LiNbO2 (P63/mmc, no. 194), -3% uniaxial deformation along [11-20] by GGA-PBEsol => total (electronic + ionic) dielectric constant 14.5
NbRh2 (P63/mmc, no. 194) by LDA => density of states within about 0.2 eV of the Fermi energy 0.988 states/eV per atom
rhombohedral Al4C3 (R-3m, no. 166), +3% [11-20] uniaxial strain, lateral dimensions fixed by r²SCAN => theoretical VBM–CBM gap 1.35 eV [experiment: unstrained Al4C3 (R-3m): band gap = 3.0 eV (approximate value)]
BaSr3O4 (Pm-3m, no. 221) by HISS => min. optical phonon freq. at Γ (imag. as negative) 95.80 cm^-1
MgCd2Zn5Se8 (P3m1, no. 156) by AK13 => average electron effective mass 0.22 m₀
Si (Ia-3, no. 206) by r²SCAN => min. optical phonon freq. at Γ (imag. as negative) 175.0 cm^-1
BeZnSeTe (R3m, no. 160), +4.5% uniaxial deformation along [1-100] by PBEsol on HSE06 bands with spin–orbit coupling (remark: doubtful) => electron mobility (directional average, 300 K) 626.5 cm² V⁻¹ s⁻¹, μn (∥ stress, 300 K) 645.2 cm² V⁻¹ s⁻¹, mean electron mobility transverse to the applied stress at 300 K 617.2 cm² V⁻¹ s⁻¹, hole mobility μh at 300 K (averaged over directions) 168.8 cm² V⁻¹ s⁻¹, longitudinal hole mobility μh (along the stress, T = 300 K) 124.6 cm² V⁻¹ s⁻¹, average μh normal to the stress axis at 300 K 190.8 cm² V⁻¹ s⁻¹
Mg2CdZnTe4 (P-4m2, no. 115), +2% isotropic strain within the (110) plane by GGA-PBEsol => min. optical phonon freq. at Γ (imag. as negative) 33.68 cm^-1, direction-averaged optical dielectric constant 7.208, orientationally averaged refractive index in the long-wavelength limit 2.685
Ga2AlBSb4 (P-42m, no. 111) by GGA-PBEsol => volume per atom 25.8 Å^3/atom
CSi7 (Cm) by LDA => density of states within about 0.2 eV of the Fermi energy 0.051 states/eV per atom
Ni3Au3Ag2 (Fmm2, no. 42) by r²SCAN (remark: doubtful) => formation enthalpy 0.20 eV/atom
HfTiZnGa (I-4m2, no. 119) by PET-OMAD-S (machine-learned potential) => min. optical phonon freq. at Γ (imag. as negative) 151.4 cm^-1
KNaSe (P4/nmm, no. 129) by GGA-PBEsol => average electron effective mass 0.24 m₀
CaAgIn (I4/mmm, no. 139) by GGA-PBEsol => min. optical phonon freq. at Γ (imag. as negative) 53.37 cm^-1, phonon resistivity ρph perpendicular to c at T = 300 K 11.18 μΩ cm, phonon resistivity ρph parallel to c at T = 300 K 83.94 μΩ cm, λe-ph 0.333, 300 K electron mean free path 13.36 nm
Bi2AsN (P4/mmm, no. 123) by HISS => theoretical VBM–CBM gap 0.00 eV
paratellurite (TeO2), -2% isotropic strain within the (110) plane by HSE => theoretical lowest direct band-gap energy E_dir 4.158 eV [experiment: unstrained TeO2 (alpha-TeO2 (paratellurite), P41212): smallest direct gap = 3.79 eV (powder, diffuse reflectance spectroscopy)]